Calculated properties

PBE+D3(BJ) gives CrVS4 [P2/m] (biaxial ε_∥ = -3%, (001) plane) a unit cell dimension a of 5.283 angstrom, a b-axis length of 3.053 angstrom, a unit-cell parameter c of 5.781 angstrom, a calculated density of 4.118 g cm⁻³, an average nearest-neighbor distance ⟨d_NN⟩ of 2.297 angstrom and a d_min(V–first shell) of 2.306 angstrom.
GGA-PBE predicts that YSc2N3 [P-3m1] has a unit cell dimension a of 3.290 angstrom, a unit-cell parameter c of 8.054 angstrom, a calculated density of 4.857 g cm⁻³, an average nearest-neighbor distance ⟨d_NN⟩ of 2.311 angstrom, a d_min(N–first shell) of 2.294 angstrom and a longest N–neighbour distance in the first coordination sphere of 2.388 angstrom.
GGA-PBEsol gives Nb3WO8 [C2/m] (+1.5% [010] uniaxial strain) a unit cell dimension a of 9.847 angstrom, a b-axis length of 5.725 angstrom, a unit-cell parameter c of 4.918 angstrom, a calculated density of 7.074 g cm⁻³, an average nearest-neighbor distance ⟨d_NN⟩ of 2.000 angstrom and a d_min(O–first shell) of 1.968 angstrom.
GGA-PBEsol gives orthorhombic zinc silicon nitride (+1.5% [100] uniaxial strain) a unit cell dimension a of 5.319 angstrom, a b-axis length of 6.209 angstrom, a unit-cell parameter c of 5.019 angstrom, a calculated density of 4.868 g cm⁻³, an average nearest-neighbor distance ⟨d_NN⟩ of 1.818 angstrom and a d_min(Zn–first shell) of 2.022 angstrom. Measurements on ZnSiN2 (Pna21) find a = 5.246, b = 6.28, c = 5.022 Å (powder XRD, on the paper's own axes).